WPI, 2D slab
functional: PET-OMat-S (machine-learned potential)
remark: without LO-TO splitting
maximum zone-center phonon frequency (no LO-TO splitting): 328 1/cm

monoclinic In<sub>6</sub>PAs<sub>5</sub> [Pm]
functional: MACE-MPA-0 (machine-learned potential)
remark: without LO-TO splitting
maximum zone-center phonon frequency (no LO-TO splitting): 295 1/cm

cubic cadmium oxide CdO [Fm-3m]
functional: PET-OMat-S (machine-learned potential)
remark: without LO-TO splitting
maximum zone-center phonon frequency (no LO-TO splitting): 232 1/cm
measured: highest zone-centre phonon 262 cm⁻¹ (rocksalt, infrared measurements)

BaSn3 [Pm-3m]
functional: SevenNet-l3i5 (machine-learned potential)
remark: without LO-TO splitting
maximum zone-center phonon frequency (no LO-TO splitting): 105 1/cm

O3-type NaCrS2 [R-3m], -3% biaxial strain in the (0001) plane
functional: GGA-PBEsol
remark: without LO-TO splitting
maximum zone-center phonon frequency (no LO-TO splitting): 336 1/cm

FeSi-type RuSi [P2<sub>1</sub>3]
functional: MACE-MPA-0 (machine-learned potential)
remark: without LO-TO splitting
maximum zone-center phonon frequency (no LO-TO splitting): 418 1/cm

rhombohedral Sb, at 6 gigapascals
functional: MACE-MPA-0 (machine-learned potential)
remark: doubtful; without LO-TO splitting
maximum zone-center phonon frequency (no LO-TO splitting): 56 1/cm
measured: Sb (R-3m) at ambient pressure: highest zone-centre phonon 155.8 cm⁻¹ (single crystal, 7 K, femtosecond pump-probe reflectivity)

rhombohedral ordered InP<sub>0.4</sub>As<sub>0.4</sub>Sb<sub>0.2</sub> [R3m]
functional: PET-OMAD-S (machine-learned potential)
remark: without LO-TO splitting
maximum zone-center phonon frequency (no LO-TO splitting): 313 1/cm

hexagonal tungsten molybdenum nitride W<sub>2</sub>MoN<sub>3</sub> [P-6m2]
functional: PET-MAD-S 1.6 (machine-learned potential)
remark: without LO-TO splitting
maximum zone-center phonon frequency (no LO-TO splitting): 483 1/cm

tetragonal lanthanum yttrium aluminum oxide LaYAl<sub>2</sub>O<sub>6</sub> [P4/mmm]
functional: SevenNet-0 (machine-learned potential)
remark: without LO-TO splitting
maximum zone-center phonon frequency (no LO-TO splitting): 784 1/cm

GeCTe4 [Cc]
functional: MACE-MPA-0 (machine-learned potential)
remark: without LO-TO splitting
maximum zone-center phonon frequency (no LO-TO splitting): 386 1/cm

rhombohedral ordered Mg<sub>0.2</sub>Zn<sub>0.8</sub>S<sub>0.8</sub>Se<sub>0.2</sub> [R3m]
functional: MACE-MPA-0 (machine-learned potential)
remark: without LO-TO splitting
maximum zone-center phonon frequency (no LO-TO splitting): 363 1/cm